Calculated properties

zinc-blende AlAs [F-43m, no. 216], under uniaxial strain of +2.4% in the [001] direction by GFN1-xTB (tight binding) => volume 21.8 Å^3/atom [expt.: unstrained AlAs (F-43m): volume = 22.67 Å³/atom (diffraction)]
LiAgIn₂Te₄ [I-4, no. 82] by PET-OMAD-S (machine-learned potential) => lowest ω_opt(Γ) (< 0 if imaginary) 38.49 1/cm
Gd2Ru2Ga [Cmce] by PBE+U => computed E_CBM − E_VBM over the mesh k-points only (may exceed the true Eg, taken as 0 if below 0.1 eV) 0.00 eV
B11 TiCu, under 4 GPa pressure by PET-OMAD-S (machine-learned potential) => lowest ω_opt(Γ) (< 0 if imaginary) 185.3 1/cm
pseudobrookite-type MgTi₂O₅, (100) plane strained biaxially by +2% by DFT-PBE (remark: doubtful) => average electron effective mass 1.87 m_0
CdZnS₂ [P3m1, no. 156], under 6 GPa pressure by r²SCAN+SOC => volume 20.7 Å^3/atom
Pb₃Si₅ [Pmm2, no. 25], keeping the Sn₃Si₅ lattice by RPBE => DOS within ~0.2 eV of EF 0.199 states/eV per atom
InGaTe₂ [I4/mcm, no. 140], under uniaxial strain of +2.4% in the [001] direction by DFT-PBEsol (remark: without LO-TO splitting) => highest phonon wavenumber at q = 0 (without LO–TO splitting) 214 1/cm